| formula | symmetry | case | functional | remark | calculated energy band gap [eV] | observed |
|---|---|---|---|---|---|---|
| Zr₃TiS₈ | R-3m, No. 166 | - | DFT-LDA | - | 0.00 | - |
| ZrPt₂Ni | P4/mmm, No. 123 | - | DFT-LDA | - | 0.00 | - |
| TiTeHBr | R3m, No. 160 | - | HSE06+D3(BJ) | - | 1.61 | - |
| GaAl2N3 | Immm | -1.6% uniaxial strain along [010] | HSE06 hybrid DFT | - | 4.20 | GaAl2N3 (alloy, P63mc): band gap = 4.87 eV (film, optical transmittance and reflectance) |
| Hf₂GaN | P6₃/mmc, No. 194 | [1-100] axis strained by +1.5%, remaining dimensions unchanged | GAM | - | 0.00 | - |
| MgTl2SiSe4 | I-42m | +2% biaxial strain in the (001) plane | CAM-B3LYP | - | 3.52 | - |
| SrYAgTe₃ | Cmcm, No. 63 | constrained to the BaYAgTe₃ lattice | r2SCAN meta-GGA | - | 1.21 | - |
| WRhPtNi | I-4m2, No. 119 | - | HSE06 hybrid DFT | - | 0.00 | - |
| SrPdTe | F-43m, No. 216 | - | GW (G0W0 from r2SCAN) | - | 0.67 | - |
| Li2HgSe2 | I4/mmm | - | sX-LDA | - | 0.84 | - |
| Ti3MoRh2 | P4/mmm | on the lattice of Ti3MoCu2 | r2SCAN meta-GGA | - | 0.00 | - |
| brownmillerite-type Sr₂In₂O₅ | - | [100] axis strained by +1.6%, remaining dimensions unchanged | r2SCAN+D3(BJ)+SOC | - | 1.42 | - |
| Mg₂Ge₄Te₂SSe₃ | Cm, No. 8 | - | DFT (PBEsol) | - | 0.30 | - |
| In₃AlO₆ | P-6m2, No. 187 | -0.8% [11-20] uniaxial strain | HSE06 hybrid DFT | - | 2.79 | - |
| TeO2 | C2 | +1.5% biaxial strain in the (100) plane | LMBJ | - | 4.15 | unstrained TeO2 (amorphous): optical gap = 3.44 eV |
| KLiWO4 | I-4 | - | GW (G0W0 from r2SCAN) | - | 7.46 | - |
| RbNaTiO₃ | Cmcm, No. 63 | - | SCAN | - | 4.11 | - |
| SrBeSbH | P3m1 | -1.5% uniaxial strain along [0001] | r2SCAN meta-GGA | - | 1.78 | - |
| chalcopyrite MgGeP₂ | - | - | HSE06 hybrid DFT | - | 2.13 | MgGeP2 (sphalerite, F-43m): band gap = 2.0 eV |
| BeZnTe₂ | I-42d, No. 122 | - | r2SCAN meta-GGA | - | 2.38 | - |
| Ta₂Pd | I4/mcm, No. 140 | constrained to the Ta₂Ni lattice | r2SCAN meta-GGA | - | 0.00 | - |
| AlInGaBAs4 | Pm | - | TASK | - | 0.92 | - |
| Li3ReO4 | I-42m | - | GW (G0W0 from r2SCAN) | - | 2.58 | - |
| CSe₂ | C222₁, No. 20 | - | DFT (PBEsol) | - | 0.76 | - |
| GeSb₄Se₇ | P-3m1, No. 164 | [1-100]–[0001] shear strain: +3% | HISS | - | 0.48 | - |
| wurtzite SiGe | - | - | MS0 | - | 1.02 | Si0.5Ge0.5 (alloy, amorphous): optical gap = 1.43 eV (film, hydrogenated a-Si,Ge:H, about 50 at.% Ge, magnetron sputtered, Tauc plot) |
| BaAs2Sb | C2/m | - | HLE17 | - | 0.52 | - |
| InN | - | - | HSE06 hybrid DFT | - | 0.74 | band gap = 0.7 eV (300 K, direct) |
| ZnHgO₂ | R-3m, No. 166 | - | DFT (PBEsol) | doubtful | 0.62 | - |
| Zr₈MgAl | P4/m, No. 83 | - | r2SCAN meta-GGA | - | 0.00 | - |
| MgCdTe₂ | R3m, No. 160 | - | WC | - | 1.19 | - |
| LaLu₃O₆ | Pmn2₁, No. 31 | under biaxial strain of +2% in the (100) plane, other dimensions fixed | HSE06 hybrid DFT | - | 3.94 | - |